Calculated properties

ScZrZn [P4/nmm] by r2SCAN meta-GGA → electron-phonon resistivity at 300 K 68 uOhm cm
rhombohedral In3GaAlP5 [R3m] by DFT (PBEsol) → me* 0.10 m₀
tetragonal InAl4P3As2 [I-4m2] by DFT (PBEsol) → elastic constant C13 59.30 GPa, elastic constant C33 109.8 GPa, elastic constant C44 50.19 GPa, Poisson's ratio (Hill) 0.282, empirical Vickers hardness estimate 5.926 GPa, isotropic aggregate VP 6.109 km s⁻¹
rhombohedral Y2N [R-3m] by PET-OMat-S (machine-learned potential) → volume per atom 21 A^3/atom
Hg2Zn5S5Te2 [R3m] by Stillinger-Weber (force field) → lowest optical-branch frequency at the BZ center (negative for an imaginary mode) 28.62 cm⁻¹
tetragonal CdHgZn2Se4 [I-4] by Stillinger-Weber (force field) → S-wave velocity of the polycrystalline material 2.048 km s⁻¹, Debye temperature (elastic) 232.5 K
A-type Y2O3, biaxially strained by +2.4% in the (0001) plane by r2SCAN meta-GGA → strain energy 13.58 meV atom⁻¹, mean in-plane stress σ∥ (positive = tensile) 6.471 GPa
trigonal SiC [P3m1], biaxially strained by -1.5% in the (11-20) plane by BEEF-vdW → lowest optical-branch frequency at the BZ center (negative for an imaginary mode) 166.2 cm⁻¹
hexagonal LaCu3Al2 [P6/mmm] by GAM (remark: doubtful) → density of states within about 0.2 eV of the Fermi energy 0.480 states/eV per atom
monoclinic Si2Ge3C [Cm] by DFT (PBEsol) → volume per atom 17 A^3/atom
monoclinic Ta3VC2 [Pm], constrained to the Ta3NbC2 lattice by HSE06 hybrid DFT → calculated band gap 0.0 eV
tetragonal Nb4WCr [P4/mmm] by DFT (PBEsol) → volume per atom 16 A^3/atom
orthorhombic TaW3 [Immm], biaxially strained by -2% in the (001) plane by HSE06 hybrid DFT → calculated band gap 0.0 eV
rhombohedral CoNi3 [R-3m], biaxially strained by +1.6% in the (0001) plane by HISS (remark: doubtful: it relaxed to a cell whose proportions differ from the given one's by over 8%) → density of states within about 0.2 eV of the Fermi energy 0.278 states/eV per atom, spin polarization around the Fermi energy -25.23 %, highest spin magnetic moment among all atomic sites 1.997 μ_B, strain energy 4.051 meV atom⁻¹, mean in-plane stress σ∥ (positive = tensile) 3.212 GPa [expt.: unstrained CoNi3 (alloy, Fm-3m): ordered moment 1.9 μB (for Co, neutron diffuse scattering)]
rhombohedral Pb3GeSi6 [R3m] by PET-OMat-S (machine-learned potential) (remark: without LO-TO splitting) → highest optical phonon frequency at Γ 432 cm⁻¹
rhombohedral PdNi2Sn4 [R-3m], under 16 GPa by HSE12 → density of states within about 0.2 eV of the Fermi energy 0.223 states/eV per atom